{"compound": "alpha-GeTe", "space_group": "R3m", "method": "DFT (LDA)", "calculated band gap [eV]": 0.37, "lab value": "optical gap = 0.5 eV"}
{"compound": "HfTi3AlN3", "space_group": "P-3m1, no. 164", "system": "+3.6% uniaxial strain along [0001], other dimensions held", "method": "DFT (LDA)", "strain-induced change in total energy [meV per atom]": 16.14, "uniaxial stress (tension positive) [GPa]": 12.29}
{"compound": "Al8NAs4Sb3", "space_group": "P3m1, no. 156", "method": "DFT-PBEsol", "atomic volume [A^3/atom]": 23.5}
{"compound": "NbP", "space_group": "P-6m2, no. 187", "method": "DFT-PBE", "near-Fermi-level density of states (DOS, window half-width ≈ 0.2 eV) [states/eV per atom]": 0.269, "Hill-averaged shear modulus GH [GPa]": 113.7, "E_Hill [GPa]": 283.3, "energy relative to the I41md phase [meV per atom]": 7.82, "VRH Poisson's ratio": 0.246, "aggregate compressional wave velocity VP [km s⁻¹]": 7.249}
{"compound": "monoclinic Na2CO3", "method": "rSCAN", "remark": "doubtful: it includes the strain energy of another functional's geometry", "enthalpy of formation [eV/atom]": -1.88, "lab value": "formation enthalpy = -1130.7 kJ/mol (298.15 K)"}
{"compound": "SnSiO4", "space_group": "Pmmm", "system": "at 5 GPa", "method": "DFT-PBEsol", "calculated direct gap Eg,dir [eV]": 1.996}
{"compound": "K3Bi", "space_group": "Fm-3m, no. 225", "system": "at 2 GPa", "method": "DFT-PBEsol", "calculated band gap [eV]": 0.65}
{"compound": "CdZnW2O8", "space_group": "P2", "system": "-3% biaxial strain in the (001) plane, other dimensions held", "method": "vdW-DF-cx", "effective mass of electrons [m₀]": 2.30}
{"compound": "tetragonal ZrO2", "system": "-1.5% biaxial strain in the (001) plane", "method": "DFT-PBE", "calculated direct gap Eg,dir [eV]": 4.217, "lab value": "ZrO2 (tetragonal, P42/nmc): smallest direct gap = 5.87 eV (film, nanostructure, 5 nm layers in Al2O3 nanolaminate, Al2O3 absorption subtracted, optical transmission and reflection)"}
{"compound": "SnGeSi", "space_group": "Cm, no. 8", "system": "-1.6% biaxial strain in the (001) plane", "method": "DFT-PBE", "atomic volume [A^3/atom]": 25.7}
{"compound": "YF3", "space_group": "Pm-3m, no. 221", "method": "DFT-PBEsol", "VRH Poisson's ratio": 0.328}
{"compound": "TiWAl6", "space_group": "P4/mmm", "method": "PET-OMAD-S (machine-learned potential)", "remark": "without LO-TO splitting", "highest-frequency Γ mode without LO–TO splitting [cm-1]": 365}
{"compound": "YScIn2N4", "space_group": "Pmmm, no. 47", "method": "PET-MAD-S 1.6 (machine-learned potential)", "bulk elastic modulus [GPa]": 185}
{"compound": "Ag2Au7Sn2Bi", "space_group": "P3m1, no. 156", "method": "DFT-r2SCAN", "near-Fermi-level density of states (DOS, window half-width ≈ 0.4 eV) [states/eV per atom]": 0.256}
{"compound": "Ge3Si", "space_group": "P-6m2, no. 187", "method": "DFT-PBE", "lowest q = 0 optical phonon frequency ν_opt (minus sign if imaginary) [cm-1]": 50.24}
{"compound": "KCu2TaSe4", "space_group": "Ama2, no. 40", "system": "+1% biaxial strain in the (010) plane", "method": "DFT-PBEsol", "atomic volume [A^3/atom]": 25.1, "lab value": "unstrained KCu2TaSe4 (Ama2): volume = 25.52 Å³/atom (diffraction)"}
{"compound": "cubic K2SnCl6", "space_group": "Fm-3m, no. 225", "method": "DFT-r2SCAN", "atomic volume [A^3/atom]": 27.8, "lab value": "volume = 27.45 Å³/atom (diffraction)"}
{"compound": "CoCuAl2", "space_group": "P4/mmm, no. 123", "method": "MACE-MPA-0 (machine-learned potential)", "remark": "without LO-TO splitting", "highest-frequency Γ mode without LO–TO splitting [cm-1]": 346}
{"compound": "In2GaAlO6", "space_group": "Cm, no. 8", "method": "DFT-PBEsol", "atomic volume [A^3/atom]": 11.7}
{"compound": "Mn6NiAlC2", "space_group": "P4/mmm, no. 123", "method": "DFT-PBE", "magnetic moment per atom [Bohr magnetons per atom]": 0.99}
{"compound": "TiNiCu2Al8", "space_group": "P422", "system": "+1.2% biaxial strain in the (110) plane", "method": "DFT-PBEsol", "near-Fermi-level density of states (DOS, window half-width ≈ 0.4 eV) [states/eV per atom]": 0.448, "strain-induced change in total energy [meV per atom]": 1.611, "direction-averaged in-plane stress σip (positive for tension) [GPa]": 1.524}
{"compound": "Na2NiTiO4", "space_group": "P2/m, no. 10", "system": "+1.5% biaxial strain in the (100) plane", "method": "RPBE+U", "magnetic moment per atom [Bohr magnetons per atom]": 0.25}
{"compound": "V2AlC MAX phase", "space_group": "P63/mmc, no. 194", "method": "DFT-r2SCAN", "lattice parameter along the a axis [angstrom]": 2.886, "unit cell dimension c [angstrom]": 13.12, "ρ [g/cm³]": 4.945, "average nearest-neighbor distance ⟨dNN⟩ [angstrom]": 2.188, "d_min(V–first shell) [angstrom]": 2.009, "longest V bond length in the first coordination shell [angstrom]": 2.009, "lab value": "a = 2.914, c = 13.19 Å (211 MAX phase), density = 4.8 g/cm³ (211 MAX phase)"}
{"compound": "Cu2InAlO4", "space_group": "P-3m1, no. 164", "method": "DFT-PBE", "remark": "without LO-TO splitting", "highest-frequency Γ mode without LO–TO splitting [cm-1]": 724}
{"compound": "ZrHfN2", "space_group": "P4/mmm", "method": "MACE-MPA-0 (machine-learned potential)", "remark": "without LO-TO splitting", "highest-frequency Γ mode without LO–TO splitting [cm-1]": 455}
{"compound": "SiC", "space_group": "R-3m, no. 166", "method": "DFT (LDA)", "Hill-averaged shear modulus GH [GPa]": 165.9, "E_Hill [GPa]": 392.0, "elastic tensor component C11 [GPa]": 482.1, "elastic tensor component C12 [GPa]": 80.58, "elastic tensor component C13 [GPa]": 51.24, "lab value": "SiC (phase not stated): shear modulus = 168.3 GPa (298 K, sample density 3.128 g/cm3); SiC (α, P63mc): Young's modulus = 414 GPa (ceramic)"}
{"compound": "MgCd3Zn4O8", "space_group": "Pm, no. 6", "system": "+2.25% uniaxial strain along [001], other dimensions held", "method": "DFT-PBE", "hole effective mass mh* harmonically averaged over directions [m₀]": 0.319}
{"compound": "HfTa2MoC4", "space_group": "R3m, no. 160", "method": "DFT (LDA)", "atomic volume [A^3/atom]": 10.8}
{"compound": "MgZnAl4O8", "space_group": "Cm, no. 8", "method": "PBE+D3", "remark": "doubtful", "hole effective mass mh* harmonically averaged over directions [m₀]": 5.796}
{"compound": "PtNi5Al2", "space_group": "R-3m, no. 166", "method": "DFT-PBE", "lattice parameter along the a axis [angstrom]": 4.080, "unit cell dimension c [angstrom]": 20.17, "ρ [g/cm³]": 9.294, "average nearest-neighbor distance ⟨dNN⟩ [angstrom]": 2.439, "d_min(Ni–first shell) [angstrom]": 2.380, "longest Ni bond length in the first coordination shell [angstrom]": 3.066}
{"compound": "MoGeSi", "space_group": "I4mm, no. 107", "system": "+3% biaxial strain in the (001) plane", "method": "DFT (LDA)", "remark": "doubtful", "near-Fermi-level density of states (DOS, window half-width ≈ 0.2 eV) [states/eV per atom]": 0.134}
{"compound": "Ga4TeSeS2", "space_group": "P3m1", "method": "r2SCAN+D3(BJ)", "hole effective mass mh* harmonically averaged over directions [m₀]": 0.271}